First-principles data

crystal  symmetry  system  method  remark  result  observed
monoclinic Cu-Al compound CuAl7  C2/m, no. 12  under an applied pressure of 6 GPa  GGA-PBEsol  -  calculated band gap E_g 0.00 eV  -
tetragonal barium strontium fluoride (BaSrF4)  P4/nmm, no. 129  ε_biax = -0.5% in the (001) plane  GGA-PBEsol  without LO-TO splitting  highest-frequency Γ mode without LO–TO splitting 355 cm⁻¹  -
trigonal Sn3Se4Te2  P-3m1, no. 164  -  LDA  doubtful: the k-mesh, or the interpolation on it, may be too coarse  electronic density of states near the Fermi level (within about 0.2 eV) 0.298 states/eV per atom  -
rhombohedral Mo-Co-Al compound MoCoAl10  R-3, no. 148  -  GGA-PBEsol  -  electronic density of states near the Fermi level (within about 0.4 eV) 0.470 states/eV per atom  -
GeSc2Se2Te2  -  ultrathin sheet  HSEsol  -  calculated band gap E_g 0.40 eV  -
HfVO4  Pc  spins ferromagnetic  LDA  -  net magnetization 0.17 μB per atom  -
orthorhombic SnGeTe2  Pmn2_1, no. 31  ε_biax = +0.8% in the (010) plane  optB88-vdW  -  strain energy 0.785 meV per atom; half-trace of the in-plane stress tensor (compression negative) 0.510 GPa  -
monoclinic tantalum niobium carbide (TaNbC2)  Cm, no. 8  +1% uniaxial deformation along [001], cell otherwise fixed  PET-OMat-S (machine-learned potential)  -  strain energy 1.781 meV per atom; σ_uniaxial (tensile > 0) 4.947 GPa  -
rhombohedral Ge2O3H2  R-3, no. 148  strained +2.25% in shear between [11-20] and [1-100]  PBEsol+D3  -  calculated band gap E_g 4.25 eV  -
L12 Pd3Pt  -  -  revPBE  -  elastic stiffness constant C44 73.91 GPa; ν (Hill average) 0.371; v_L (polycrystal) 4.224 km/s; v_t (polycrystal) 1.912 km/s; θ_D^el 257.4 K  -
orthorhombic Ag-Zn-Sn compound Ag3Zn3Sn2  Pmm2, no. 25  -  GGA-PBE  -  ΔH_f 0.05 eV atom⁻¹  -
CoNi2WO6  R3  -  SevenNet-l3i5 (machine-learned potential)  -  cell volume per atom 10.9 Å³/atom  -
tetragonal calcium tin zinc oxide (CaSnZnO3)  P4mm, no. 99  under an applied pressure of 2 GPa  rev-vdW-DF2  -  a 3.923 angstrom; lattice constant c 11.54 angstrom; mass per unit volume 5.093 g/cm3; average nearest-neighbor distance 2.126 angstrom; shortest Ca nearest-neighbour distance 2.266 angstrom; first-shell Ca bond distance (max.) 2.269 angstrom  -
orthorhombic niobium zirconium tin oxide (NbZr2SnO8)  Amm2, no. 38  -  GGA-PBEsol  doubtful  electronic density of states near the Fermi level (within about 0.4 eV) 0.210 states/eV per atom  -
B2 VRu  Pm-3m, no. 221  ε_biax = -1% in the (001) plane  r²SCAN  -  cell volume per atom 13.3 Å³/atom  unstrained VRu (Pm-3m): volume 13.37 Å³/atom (diffraction)
tetragonal lead tin titanium oxide (Pb2SnTiO6)  P4/mmm, no. 123  -  GGA-PBEsol  -  hole eff. mass (directional harmonic avg.) 0.466 m_0  -
zinc-blende AlP  -  -  LDA  without LO-TO splitting  highest-frequency Γ mode without LO–TO splitting 441 cm⁻¹  zone-centre TO phonon 439 cm⁻¹ (sphalerite, 298 K)
cubic Zr-Al compound Zr3Al  Pm-3n, no. 223  -  PET-OMat-S (machine-learned potential)  without LO-TO splitting  highest-frequency Γ mode without LO–TO splitting 239 cm⁻¹  -
In3PAs2  Pmm2  -  MACE-MPA-0 (machine-learned potential)  -  bulk elastic modulus 58 GPa  -
orthorhombic BaSiN2  Cmce, no. 64  uniaxial [010] strain of +2%  GGA-PBE  -  a 5.643 angstrom; cell length b 11.82 angstrom; lattice constant c 7.612 angstrom; mass per unit volume 5.060 g/cm3; average nearest-neighbor distance 2.016 angstrom; shortest N nearest-neighbour distance 1.733 angstrom  BaSiN2 (Cmce): a = 5.605, b = 11.361, c = 7.585 Å (150 K, X-ray diffraction, on the paper's own axes)
hexagonal zirconium gallium aluminum carbide (Zr4GaAlC2)  P-6m2, no. 187  -  r²SCAN  -  electronic density of states near the Fermi level (within about 0.2 eV) 0.313 states/eV per atom  -
trigonal Zn8S5Se3  P3m1, no. 156  ε_biax = +2% in the (0001) plane  GGA-PBEsol  -  calculated minimum direct energy gap 1.356 eV  -
orthorhombic Sr2Zr2Se3Te3  Amm2, no. 38  -  rev-vdW-DF2  -  electronic density of states near the Fermi level (within about 0.2 eV) 0.211 states/eV per atom  -
cubic molybdenum aluminum sulfide (Mo4AlS8)  F-43m, no. 216  ε_biax = -0.75% in the (001) plane  LDA  doubtful: the average over energy may be far from the value at the Fermi level itself, and can even change the other way  electronic density of states near the Fermi level (within about 0.4 eV) 0.369 states/eV per atom  -